How well do first-principles methods describe Cd(C6H4N5)2·2H2O (P21/c)?

Volume: calculated: r2SCAN+rVV10 9.54 Å³/atom | measured: 9.88 Å³/atom (296 K, diffraction)